Simulation summary

barium triselenide (P-421m, tetragonal) was studied in r²SCAN+rVV10, where its average volume per atom equals 28.2 Å³ per atom. In experiments on BaSe3 (P-421m), the volume is 28.15 Å³/atom (diffraction).
B20 manganese monosilicide (100) (P213, cubic) was studied in DFT-r2SCAN, where its r2SCAN-calculated hydrogen adsorption energy ΔE_H equals -0.32 eV, its r2SCAN-calculated sulfur adsorption energy ΔE_S equals -1.49 eV and its hydrogen adsorption energy minus sulfur adsorption energy with the r2SCAN meta-GGA functional equals 1.17 eV.
Within DFT-r2SCAN, the (001) surface of Ta3MnRu4 (Pmmm) (remark: on the TaRu side of (001), with the saddle 0.88 eV below the gas) is found to have a r²SCAN barrier height E_b for dissociative chemisorption of gaseous H2O of 0.00 eV.
rhombohedral sodium niobate (R3c, rhombohedral) was studied in DD-r²SCANH with spin-orbit coupling, where its theoretical band gap equals 4.99 eV. Measurements on NaNbO3 (Pbcm) find a band gap of 3.78 eV (295 K, spectroscopic ellipsometry).
Within r²SCAN+rVV10, K2BaSnTe4 (211) (I-42m, tetragonal) is found to have a surface energy per unit area of 0.42 J/m2.
Ni2CrSe4 (C2/m, monoclinic) was studied in DFT-r2SCAN, where its compression modulus equals 73 GPa.
Within DFT-r2SCAN, Nb2Ni7 (010) (C2/m, monoclinic) (ISPIN = 1) is found to have a surface energy per unit area of 2.63 J/m2.
Within PBEsol ΔSCF, scaled to measurement, Ca2ZrO4 (Pbca, orthorhombic) is found to have an estimated E_abs (Ce³⁺, lowest 4f→5d) of 3.12 eV.
Within DFT-r2SCAN, LaZrPt (010) (Pnma, orthorhombic) is found to have a surface energy per unit area of 1.28 J/m2.
CuIn2AsS2 (I-4m2) was studied in the study of doping limits (r²SCAN, against HSE06's band edges), where its upper limit of the Fermi level under n-type doping, measured down from the CBM equals -0.59 eV, its p-type pinning energy relative to the VBM equals 0.33 eV and its doping limit (lesser of n-type and p-type) equals -0.59 eV.
Within DFT-r2SCAN, Ca2GaSnN (001) (P21/m, monoclinic) is found to have a surface energy per unit area of 0.82 J/m2.
Within DFT-r2SCAN, Ag3Sn2Ge3P6 (110) (I-43m, cubic) is found to have a surface energy per unit area of 0.82 J/m2.
Li7Nb12O24 (P-1) was studied in DFT-r2SCAN (remark: the magnetic order is undecided), where its net magnetization equals 0.05 Bohr magnetons per atom.
The (10-10) surface of TiWSi (P-62m) was studied in DFT-r2SCAN, where its electron work function equals 4.36 eV.
Within DFT-r2SCAN, Ta3AlN (Cmcm, orthorhombic) is found to have a ΔH_f of -0.69 eV/atom.
Within DFT-PBEsol, Tb2Ir2Hg (11-1) (C2/c, monoclinic) is found to have an electron work function of 3.65 eV.
Ag6CdBr8 (Fm-3m) was studied in r²SCAN+rVV10, where its calculated density equals 6.20 g/cm3, its energy relative to competing phases equals 3 meV/atom and its cohesive energy equals 2.70 eV/atom.
Within DD-r²SCANH with spin-orbit coupling, RbZn4P3 (P4/mmm, tetragonal) is found to have a difference between the lowest direct and fundamental band gaps (E_dir − E_g) in DD-r2SCANH of 0.00 eV.
Within the study of doping limits (r²SCAN, against HSE06's band edges), PbTi2O5 (Pmmn, orthorhombic) is found to have an upper limit of the Fermi level under n-type doping, measured down from the CBM of 0.51 eV.
AgGeSiP3 (Cc, monoclinic) was studied in DFT-r2SCAN, where its optical dielectric constant calculated with r2SCAN equals 14.98.
Within a hydrogen-like model (on r²SCAN+rVV10's band mass), interstitial Cu in MgHg2CdSe4 (I-42m) (remark: a hydrogen-like estimate) is found to have a defect donor level below the conduction band edge of 0.01 eV and a min(E_T − E_V, E_C − E_T) for the deepest defect level of 0.01 eV.
Within DFT-r2SCAN, Sc4CoRu3 (213) (I4/mmm, tetragonal) is found to have a surface energy per unit area of 2.04 J/m2.
Within the study of a defect in DD-RSH-CAM (with r²SCAN+rVV10's lattice and size correction), interstitial Mg in BiIn2GaS6 (P21/m) is found to have a DD-RSH-CAM donor ionization energy of 0.65 eV and a deepest defect level from the nearest band edge (DD-RSH-CAM) of 0.65 eV.
dolomite-type MnSn(BO3)2 was studied in r²SCAN+U (on a learned potential's structures, which DFT didn't relax again where its forces were small, with any size correction from that potential's own relaxations), where its E_m (Cu_i, lowest-barrier path) equals 0.208 eV.